Computed values

| Crystal | Symmetry | Method | Remark | Result | expt. |
|---|---|---|---|---|---|
| cubic rubidium closo-dodecaborate | #202 | hybrid DFT (HSE06) | - | high-frequency relative permittivity 2.47; optical refractive index 1.57; birefringence magnitude 0.000; normal-incidence reflectivity from ε_∞ 0.049; α_el 25.0 Å³ per formula unit | - |
| Tb2O2Te | I4/mmm | DFT (r2SCAN) | - | high-frequency relative permittivity 6.34; ε_ionic 15.4; optical refractive index 2.52; birefringence magnitude 0.293; normal-incidence reflectivity from ε_∞ 0.186; α_el 14.8 Å³ per formula unit | - |
| NaGdTiO4 | P4/nmm | r2SCAN and HSE06 | - | high-frequency relative permittivity 3.92; ε_ionic 27.4; optical refractive index 1.98; birefringence magnitude 0.066; normal-incidence reflectivity from ε_∞ 0.108; α_el 10.3 Å³ per formula unit | - |
| orthorhombic CrTa2O5N | #31 | r2SCAN+U and HSE06 | - | high-frequency relative permittivity 5.61; ε_ionic 27.2; optical refractive index 2.37; birefringence magnitude 0.277; normal-incidence reflectivity from ε_∞ 0.165; α_el 14.6 Å³ per formula unit | - |
| orthorhombic MgMnZrS4 | #74 | r2SCAN+U and PBEsol+U | - | high-frequency relative permittivity 7.46; ε_ionic 16.2; optical refractive index 2.73; birefringence magnitude 0.352; normal-incidence reflectivity from ε_∞ 0.215; α_el 24.8 Å³ per formula unit | - |
| monoclinic Sr2Co(BO3)2 | #12 | hybrid DFT (HSE06) | - | high-frequency relative permittivity 3.16; optical refractive index 1.78; birefringence magnitude 0.089; normal-incidence reflectivity from ε_∞ 0.078; α_el 12.5 Å³ per formula unit | - |
| monoclinic Mn2CrO5 | #13 | r2SCAN+U and HSE06 | - | high-frequency relative permittivity 6.87; ε_ionic 7.56; optical refractive index 2.62; birefringence magnitude 0.190; normal-incidence reflectivity from ε_∞ 0.200; α_el 12.6 Å³ per formula unit | - |
| BaYCuCoO5 | P4mm | hybrid DFT (HSE06) | - | high-frequency relative permittivity 5.05; optical refractive index 2.25; birefringence magnitude 0.130; normal-incidence reflectivity from ε_∞ 0.148; α_el 15.6 Å³ per formula unit | - |
| BaEu6H2Si3B6O26 | P6mm | r2SCAN and HSE06 | has imaginary modes | high-frequency relative permittivity 3.30; optical refractive index 1.82; birefringence magnitude 0.046; normal-incidence reflectivity from ε_∞ 0.084; α_el 49.6 Å³ per formula unit; ω_LO,max 3654 cm⁻¹ | - |
| tetragonal strontium yttrium tantalate | #87 | hybrid DFT (HSE06) | - | high-frequency relative permittivity 3.85; optical refractive index 1.96; birefringence magnitude 0.028; normal-incidence reflectivity from ε_∞ 0.105; α_el 16.4 Å³ per formula unit | - |
| orthorhombic AlCrF5 | #71 | r2SCAN+U and HSE06 | has imaginary modes | high-frequency relative permittivity 2.07; ε_ionic 3.54; optical refractive index 1.44; birefringence magnitude 0.012; normal-incidence reflectivity from ε_∞ 0.032; α_el 5.25 Å³ per formula unit | - |
| rhombohedral Y6WO12 | #148 | DFT (r2SCAN) | - | high-frequency relative permittivity 4.21; ε_ionic 18.3; optical refractive index 2.05; birefringence magnitude 0.052; normal-incidence reflectivity from ε_∞ 0.119; α_el 31.7 Å³ per formula unit | - |
| V2O3F | Imma | r2SCAN+U and HSE06 | - | high-frequency relative permittivity 5.56; ε_ionic 10.1; optical refractive index 2.36; birefringence magnitude 0.172; normal-incidence reflectivity from ε_∞ 0.164; α_el 9.08 Å³ per formula unit | - |
| monoclinic GeTa2O6 | #9 | hybrid DFT (HSE06) | - | high-frequency relative permittivity 4.91; optical refractive index 2.22; birefringence magnitude 0.113; normal-incidence reflectivity from ε_∞ 0.143; α_el 15.4 Å³ per formula unit | - |
| monoclinic GeNb2O6 | #9 | hybrid DFT (HSE06) | - | high-frequency relative permittivity 5.39; optical refractive index 2.32; birefringence magnitude 0.167; normal-incidence reflectivity from ε_∞ 0.158; α_el 16.2 Å³ per formula unit | - |
| tetragonal Ba2HfTiO6 | #99 | hybrid DFT (HSE06) | - | high-frequency relative permittivity 4.46; optical refractive index 2.11; birefringence magnitude 0.048; normal-incidence reflectivity from ε_∞ 0.128; α_el 17.6 Å³ per formula unit | - |
| monoclinic LaSnF7 | #14 | DFT (r2SCAN) | - | high-frequency relative permittivity 2.18; ε_ionic 4.49; optical refractive index 1.48; birefringence magnitude 0.007; normal-incidence reflectivity from ε_∞ 0.037; α_el 9.98 Å³ per formula unit | - |
| cubic antiperovskite Ca3AsN | - | hybrid DFT (HSE06) | - | high-frequency relative permittivity 7.44; optical refractive index 2.73; birefringence magnitude 0.000; normal-incidence reflectivity from ε_∞ 0.215; α_el 17.3 Å³ per formula unit | - |
| monoclinic GaF2 | #15 | DFT (r2SCAN) | - | high-frequency relative permittivity 3.02; ε_ionic 20.7; optical refractive index 1.74; birefringence magnitude 0.060; normal-incidence reflectivity from ε_∞ 0.072; α_el 3.84 Å³ per formula unit | - |
| monoclinic CsZn4(BO3)(PO4)2 | #11 | hybrid DFT (HSE06) | - | high-frequency relative permittivity 2.51; optical refractive index 1.58; birefringence magnitude 0.044; normal-incidence reflectivity from ε_∞ 0.051; α_el 22.3 Å³ per formula unit | - |
| orthorhombic Sr2GaAlS5 | #36 | DFT (r2SCAN) | - | high-frequency relative permittivity 5.15; ε_ionic 8.97; optical refractive index 2.27; birefringence magnitude 0.082; normal-incidence reflectivity from ε_∞ 0.151; α_el 27.7 Å³ per formula unit | - |
| orthorhombic BaYCuTe2S | #63 | hybrid DFT (HSE06) | - | high-frequency relative permittivity 7.30; optical refractive index 2.70; birefringence magnitude 0.086; normal-incidence reflectivity from ε_∞ 0.211; α_el 26.8 Å³ per formula unit | - |
| BiO(IO3) | Pca21 | r2SCAN and r2SCAN+rVV10 | - | high-frequency relative permittivity 5.34; ε_ionic 23.0; optical refractive index 2.31; birefringence magnitude 0.124; normal-incidence reflectivity from ε_∞ 0.157; α_el 12.5 Å³ per formula unit | - |
| β-K2SO4-type caesium selenate | - | hybrid DFT (HSE06) | - | high-frequency relative permittivity 2.51; optical refractive index 1.58; birefringence magnitude 0.003; normal-incidence reflectivity from ε_∞ 0.051; α_el 12.2 Å³ per formula unit | refractive index = 1.59 (at 589 nm) |
| tetragonal LaBiCu2O2S2 | #99 | hybrid DFT (HSE06) | - | high-frequency relative permittivity 7.53; optical refractive index 2.74; birefringence magnitude 0.166; normal-incidence reflectivity from ε_∞ 0.217; α_el 21.6 Å³ per formula unit | - |
| cubic Ga3AlP4 | #215 | DFT (r2SCAN) | - | high-frequency relative permittivity 8.84; ε_ionic 2.08; optical refractive index 2.97; birefringence magnitude 0.000; normal-incidence reflectivity from ε_∞ 0.247; α_el 28.1 Å³ per formula unit | - |
| rhombohedral Rb2Cd(SeO3)2 | #166 | DFT (r2SCAN) | - | high-frequency relative permittivity 3.04; ε_ionic 4.66; optical refractive index 1.74; birefringence magnitude 0.166; normal-incidence reflectivity from ε_∞ 0.074; α_el 18.2 Å³ per formula unit | - |
| trigonal AgAsTeO6 | #163 | DFT (r2SCAN) | - | high-frequency relative permittivity 4.01; ε_ionic 5.27; optical refractive index 2.00; birefringence magnitude 0.186; normal-incidence reflectivity from ε_∞ 0.112; α_el 13.9 Å³ per formula unit | - |
| orthorhombic LaMgB3O7 | #67 | DFT (r2SCAN) | - | high-frequency relative permittivity 3.38; ε_ionic 9.33; optical refractive index 1.84; birefringence magnitude 0.041; normal-incidence reflectivity from ε_∞ 0.087; α_el 11.6 Å³ per formula unit | - |
| Na4CoO4 | P-1 | hybrid DFT (HSE06) | - | high-frequency relative permittivity 3.04; optical refractive index 1.74; birefringence magnitude 0.033; normal-incidence reflectivity from ε_∞ 0.073; α_el 11.7 Å³ per formula unit | - |
| rhombohedral barium magnesium carbonate | #167 | DFT (r2SCAN) | - | high-frequency relative permittivity 2.69; ε_ionic 7.65; optical refractive index 1.64; birefringence magnitude 0.171; normal-incidence reflectivity from ε_∞ 0.059; α_el 10.5 Å³ per formula unit | refractive index = 1.694 (at 589 nm, in the basal plane, 298 K, immersion) |
| monoclinic SrMo2O2(P2O7)2 | #14 | hybrid DFT (HSE06) | - | high-frequency relative permittivity 3.07; optical refractive index 1.75; birefringence magnitude 0.045; normal-incidence reflectivity from ε_∞ 0.075; α_el 28.6 Å³ per formula unit | - |